First-principles data

Ra2AcBiO6 in P2_1 by r2SCAN → energy of formation -2.42 eV/atom
LiOsWO6 in P312 by r2SCAN → density 8.62 g/cm³, cohesive energy 5.70 eV/atom
Mg3Mn5O12 in P1 by PBE → density 4.53 g/cm³, energy above competing phases 3 meV/atom, cohesive energy 5.09 eV/atom
MnS in P63/mmc by r2SCAN+rVV10 → largest atomic moment 4.21 μB, magnetisation 0.00 T, lead of parallel spins over the best other order -236 meV per magnetic atom; vs experiment: MnS (α, Fm-3m): ordered moment 5 μB (for Mn, low temperature, neutron diffraction)
Cs3Co4O8 in P1 by r2SCAN+U → energy of formation -1.30 eV/atom
LuHfO3F in P2_1 by HSE06 → calculated least direct gap 5.92 eV, density 9.47 g/cm³, energy above competing phases 51 meV/atom
ReB in Cmcm by PBE → shear modulus 112 GPa, Young's modulus 303 GPa
Cs3Ba2Pa3O11 in P4/mmm by HSE06 → calculated least direct gap 3.84 eV
USb2O6 in C2/m by r2SCAN+D4 → volume 14.9 Å³/atom; vs experiment: volume 14.96 Å³/atom (diffraction)
Ca3Cu4Si2 in C2 by r2SCAN → energy of formation -0.31 eV/atom
La3Pt2Sn3 in P-62m by r2SCAN → volume 26.5 Å³/atom
Mg3I2Cl4 in Cmce by r2SCAN+rVV10 → net moment 0.00 μB/atom